La5RhGa2 [I4/mcm, No. 140] | r2SCAN+rVV10 | magnetization M 0.00 μB/atom
ZnAlPSe [R3m, No. 160] | DFT-HSE06 | calculated lowest direct bandgap 3.07 eV | density 3.88 g/cm3 | energy above the convex hull of competing phases 18 meV/atom
La5B2O2N4 [C2/m] | DFT-r2SCAN | shear modulus μ 73 GPa | Young's modulus of elasticity 187 GPa
LN-type ZnTiO3 | Boltzmann equation in r2SCAN | Wigner coherence term as a fraction of the total lattice thermal conductivity at 300 K (r2SCAN, Boltzmann transport) 11.27 % | κph anisotropy ratio (max/min, 300 K, r2SCAN-BTE) 1.11 | smallest principal value of the lattice thermal conductivity tensor at 300 K from the Boltzmann transport equation with r²SCAN 5.09 W/(m K) | average relative linewidth ⟨Γ/ω⟩ at 300 K from the r2SCAN phonon Boltzmann equation 3.35 % | isotropic average of the lattice thermal conductivity at 300 K at the r2SCAN level 5.27 W/(m K)
MgNi3B4O10 [P1, No. 1] | r2SCAN+U | compression modulus 147 GPa
Ir2HfSi [Cmcm, No. 63] | DFT-r2SCAN | plasma frequency anisotropy ωp,mid/ωp,max along the principal axes 0.58 | solar absorptance αs (flat surface) 48 % | T_vis (daylight, 200 nm thick film) 0.00 % | −ε′/ε″ (555 nm) 0.00 | R at 555 nm 49 % | 555 nm reflectivity contrast between light polarizations 3 points
NbFeGe [P-62m] | r2SCAN+rVV10 | ΔEf -0.37 eV/atom
hexagonal GeO2 | DFT-HSE06 | magnetization M 0.00 μB/atom
trigonal Se [P3121] | DFT-r2SCAN | volume 29.3 A^3/atom [observed: volume 27.26 Å³/atom (diffraction)]
Ga2Si2O7 [P21/c, No. 14] | DFT-HSE06 | calculated lowest direct bandgap 5.86 eV | calculated band gap including spin-orbit coupling 5.83 eV
BaLaCuS3 [Pnma] | DFT-r2SCAN | magnetization M 0.00 μB/atom
CuMg2InS4 [I-42m, No. 121] | DFT-r2SCAN | density 3.36 g/cm3 | energy above the convex hull of competing phases 28 meV/atom | E_coh 3.82 eV/atom
Ba2Cu3O5 [Cmmm, No. 65] | r2SCAN+U with independent particles and r2SCAN+U's gap | ε∞ (IPA) 6.39 | linear absorption coefficient at a wavelength of 589 nm 32.87 per μm | theoretical maximum solar cell efficiency for a film 30 nm thick 13.5 %
Ca4MnO5 [I4/m, No. 87] | DFT-HSE06 | calculated band-gap energy 4.38 eV
Zn3In2Te6 (1 1 -1) [C2, No. 5] | r2SCAN+rVV10 | E_surf 0.50 J/m^2
La9ErO15 [P1] | DFT-HSE06 | density 6.88 g/cm3 | energy above the convex hull of competing phases 37 meV/atom